Calculated properties

We ran DFT (r2SCAN) on Na2CeTiS4 (P2/m) and found that its net spin moment is 0.2 μB per atom.
We ran DFT (r2SCAN) on Cu2MnGeS4 (I-42m) and found that its net spin moment is 0.0 μB per atom.
When NbWCr2 (Fm-3m) is calculated with DFT (r2SCAN), the net spin moment is 0.2 μB per atom.
We ran DFT (r2SCAN) on Sr5In3 (P63/mcm) and found that its net spin moment is 0.0 μB per atom.
We ran DFT (r2SCAN) on CrRh5Cu2 (I4/mmm) and found that its net spin moment is 0.2 μB per atom.
When Hg3NpSe2Cl6 (C2/m) is calculated with r²SCAN+U, the net spin moment is 0.2 μB per atom.
We ran r²SCAN+rVV10 on Cs2Gd7SiCl18 (R-3) and found that its net spin moment is 0.3 μB per atom.
We ran DFT (r2SCAN) on L12 Fe3Al (Pm-3m) and found that its net spin moment is 1.8 μB per atom. When Fe3Al (Fm-3m) is measured, the saturation moment per atom is 1.3 μB.
When YNb2O6 (C2/m) is calculated with DFT (r2SCAN), the net spin moment is 0.0 μB per atom.
When Ba3Pa2PuAs6 (C2/m) is calculated with r²SCAN+rVV10, the net spin moment is 0.5 μB per atom.
When Co2TiGe (P63/mmc) is calculated with DFT (r2SCAN), the net spin moment is 0.0 μB per atom. As measured, Co2TiGe (Fm-3m) has a net moment of 0.497 μB/atom (roughly, at 2 K, by SQUID magnetometry, on a polycrystal).
When RhPd5 (P4/mmm) is calculated with DFT (r2SCAN), the net spin moment is 0.6 μB per atom.
When MnRhPdGe (I-4m2) is calculated with DFT (r2SCAN), the net spin moment is 0.0 μB per atom.
We ran DFT (r2SCAN) on TiNi4P2 (P42/mnm) and found that its net spin moment is 0.1 μB per atom.
We ran DFT (r2SCAN) on MoFeNiIr (I-4m2) and found that its net spin moment is 0.7 μB per atom.
We ran r²SCAN+U on Na2MnSiO4 (Pc) and found that its net spin moment is 0.0 μB per atom.
When BaCoGe (P4/nmm) is calculated with r²SCAN+rVV10, the net spin moment is 0.0 μB per atom.
When VMn4Co10Ga5 (R-3m) is calculated with DFT (r2SCAN), the net spin moment is 0.0 μB per atom.
We ran DFT (r2SCAN) on Ag4Zn2F9 (C2/c) and found that its net spin moment is 0.1 μB per atom.
When MgPdIr2O6 (Cmmm) is calculated with DFT (r2SCAN), the net spin moment is 0.2 μB per atom.
We ran DFT (r2SCAN) on Hf3VRh2 (P4/mmm) and found that its net spin moment is 0.0 μB per atom.
We ran r²SCAN+U on LaFe2AmO6 (Pmn21) and found that its net spin moment is 0.6 μB per atom.
When HfCoRhGa (F-43m) is calculated with DFT (r2SCAN), the net spin moment is 0.0 μB per atom.
When Ni3VSeS3 (R3m) is calculated with DFT (r2SCAN), the net spin moment is 0.4 μB per atom.
We ran DFT (r2SCAN) on Ti2PdAuAl2 (P-6m2) and found that its net spin moment is 0.3 μB per atom.
When Rb2KUCl8 (P2/m) is calculated with r²SCAN+U, the net spin moment is 0.1 μB per atom.
When KOsCl6 (C2/c) is calculated with r²SCAN+rVV10, the net spin moment is 0.0 μB per atom.
We ran DFT (r2SCAN) on Na2PaTi2S6 (C2/m) and found that its net spin moment is 0.0 μB per atom.
When VCrAlC (P-6m2) is calculated with DFT (r2SCAN), the net spin moment is 0.0 μB per atom.
We ran DFT (r2SCAN) on CrHf3S6 (R-3) and found that its net spin moment is 0.0 μB per atom.
We ran DFT (r2SCAN) on Ti4NiCu (P4/mmm) and found that its net spin moment is 0.0 μB per atom.
We ran DFT (r2SCAN) on CaMn6Ge6 (P6/mmm) and found that its net spin moment is 1.1 μB per atom.